| compound | space group | functional | volume [Å³/atom] | expt. |
|---|---|---|---|---|
| SrGeF₆ | P4₂/m | DFT (r2SCAN) | 13.4 | - |
| SrSc₈Hf₉N₁₈ | P-31m | DFT (r2SCAN) | 11.8 | - |
| GeTe₂ | P-3m1 | r2SCAN+rVV10 | 27.1 | - |
| La₉C₅₆ | C2/m | r2SCAN+rVV10 | 12.1 | - |
| TiO(SO4) | C2/c | DFT (r2SCAN) | 12.0 | TiO(SO4) (Pnma): volume 12.95 Å³/atom (298 K, diffraction) |
| Ta₃W₂Ni₄ | I4/mmm | DFT (r2SCAN) | 14.2 | - |
| Cu2GaAlO4 | Pbcn | hybrid DFT (HSE06) | 10.5 | - |
| LiScS₂ | R-3m | DFT (r2SCAN) | 17.9 | - |
| Sr₂TeSe | R-3m | r2SCAN+rVV10 | 33.6 | - |
| K2B5C4N3 | Amm2 | r2SCAN+rVV10 | 15.1 | - |
| inverse trirutile Cr₂WO₆ | P4₂/mnm | DFT (r2SCAN) | 10.3 | volume 10.35 Å³/atom (diffraction) |
| LaO | P3m1 | r2SCAN+rVV10 | 20.4 | - |